DFT results

Ni₂Te₃O₈ (#15) was studied in r²SCAN+U, where its volume equals 14.2 Å³/atom.
Within DFT-r2SCAN, AlSb₃O₆ (#36) is found to have a density of 5.14 g/cm³, an energy above competing phases of 175 meV/atom and a cohesive energy of 4.54 eV/atom.
Within HSEsol, CaSc₂Se₄ (#10) is found to have a calculated least direct gap of 1.43 eV, a density of 4.28 g/cm³ and an energy above competing phases of 9 meV/atom.
Within RPBE, the (130) facet of Zn₂InBi₅ (#8) is found to have a surface energy of 0.19 J/m2.
Within DFT-r2SCAN, Hf₄AgZn (#123) is found to have a calculated band gap of 0.00 eV.
The (100) facet of MgNi₃C (#221) (slab: large) was studied in RPBE, where its adsorption energy of H by RPBE equals -0.46 eV.
Within DFT-r2SCAN, half-Heusler NbIrGe is found to have a volume of 17.9 Å³/atom. As measured, NbIrGe (Pnma) has a volume of 15.52 Å³/atom (diffraction).
NiAs-type IrSb was studied in DFT-PBEsol, where its volume equals 19.3 Å³/atom.
Within DFT-PBEsol, Ta₅VC₆ (#12) is found to have a formation energy of -0.63 eV/atom.
Within r²SCAN+rVV10, AgMg₂AlSe₄ (#121) is found to have a bulk modulus of 56 GPa.
The (100) facet of Gd₃B₂N₄ (#71) was studied in DFT-r2SCAN, where its work function equals 3.11 eV.
The (210) facet of B2 ScIr (#221) was studied in DFT-r2SCAN, where its surface energy equals 2.36 J/m2.
SrLa₄Si₃O₁₃ (#147) (without spin polarization) was studied in DFT-r2SCAN, where its volume equals 14.1 Å³/atom.
Ag2BeSnS4 (I-4) was studied in DFT-HSE06, where its calculated band gap equals 2.09 eV.
LiMg₃Ga₈ (#156) was studied in DFT-r2SCAN, where its magnetic moment equals 0.00 μB/atom.
Within r²SCAN+rVV10, Er₂MgSe₄ (#62) (remark: 4f moments left out) is found to have a magnetic moment of 0.00 μB/atom.